DFT results

Fe2Ni in Immm, (010) surface, 8.4 Å film; DFT (r2SCAN); computed band gap 0.00 eV
α-quartz SiO2 in P3121; HSE06+D3(BJ); computed band gap 7.67 eV; vs expt.: band gap 8.9 eV (hexagonal, direct)
BiSbSTe$_{2}$ in R3m; PBE0@PBE; computed band gap 0.52 eV
Sn$_{2}$GeSe$_{6}$ in C2/m, two-dimensional crystal, 1 layer thick; hybrid DFT (HSE06); computed band gap 1.00 eV
AlB$_{3}$P$_{4}$ in P-43m; DFT (r2SCAN); computed band gap 1.19 eV
Ga$_{3}$P$_{2}$As(100) surface in I-4m2, film thickness 3.9 Å; HSE06@PBE; computed band gap 2.53 eV
rock-salt RbH in Fm-3m; DFT (PBE); computed band gap 2.89 eV; vs expt.: band gap 4.91 eV (powder, optical transmission)
SrSnS$_{3}$(010) surface in Pnma, film thickness 5.8 Å; DFT (r2SCAN); computed band gap 2.03 eV
SnGe(11-20) surface in P3m1, H-terminated 4.3 Å slab; DFT (r2SCAN); computed band gap 1.76 eV
TiP$_{2}$O$_{7}$ in P2$_{1}$; WC; computed band gap 2.73 eV
W$_{3}$MoS$_{7}$Te in Cm, two-dimensional crystal, 2-layer; PBE0@PBE; computed band gap 2.24 eV
Mn$_{2}$SiGe(100) surface in P2$_{1}$, film thickness 4.6 Å; DFT-LDA; computed band gap 0.00 eV